Within LDA, TiZrS<sub>2</sub>Se<sub>2</sub> in #156 is found to have a compression modulus of 46 GPa.

TeMoO<sub>6</sub> in #99 was studied in GGA-PBE, where its compression modulus equals 159 GPa.

Within PET-OMAD-S (machine-learned potential), Nb<sub>2</sub>Ti<sub>3</sub>N<sub>5</sub> in #166 is found to have a compression modulus of 283 GPa.

PbGeSi14 in P-42m was studied in PET-OMAD-S (machine-learned potential), where its compression modulus equals 80 GPa.

Within GFN1-xTB (tight binding), SnSi<sub>4</sub>C<sub>5</sub> in #160 is found to have a compression modulus of 200 GPa.

rock-salt CrN in Fm-3m was studied in GGA-PBE (remark: not the ground state), where its compression modulus equals 207 GPa. In experiments on it, the bulk modulus is 257 GPa (powder, 300 K, synchrotron X-ray diffraction in a large-volume press).

Within GFN1-xTB (tight binding), NbMo3Se8 in Pmm2 (remark: doubtful: it relaxed to a cell whose proportions differ from the given one's by over 8%) is found to have a compression modulus of 46 GPa.

Within PET-OMAD-S (machine-learned potential), Zn<sub>3</sub>Mg<sub>3</sub>S<sub>5</sub>Se in #156 is found to have a compression modulus of 83 GPa.

Within GGA-PBEsol, Al<sub>6</sub>N<sub>5</sub>P in #156 is found to have a compression modulus of 160 GPa.

Within PET-OMat-S (machine-learned potential), InGa<sub>2</sub>AsSb<sub>2</sub> in #44 is found to have a compression modulus of 45 GPa.

Within Stillinger-Weber (force field), Hg<sub>5</sub>S<sub>2</sub>Se<sub>2</sub>Te in #160 is found to have a compression modulus of 54 GPa.

Within SevenNet-0 (machine-learned potential), InNbTiC in #186 is found to have a compression modulus of 134 GPa.

WSSe in P-3m1 was studied in LDA, where its compression modulus equals 68 GPa.

Within PET-MAD-S 1.6 (machine-learned potential), AlGaP<sub>2</sub> in #31 is found to have a compression modulus of 81 GPa.

Within GGA-PBEsol, L12 Cu3Au in Pm-3m (on the lattice of Co3Au) is found to have a compression modulus of 229 GPa. When unstrained Cu3Au (Pm-3m) is measured, the bulk modulus is 152 GPa.

B2 RuAl in Pm-3m was studied in r²SCAN, where its compression modulus equals 224 GPa. Experiment gives it a bulk modulus of 208 GPa (polycrystal, experimental column of Table 8).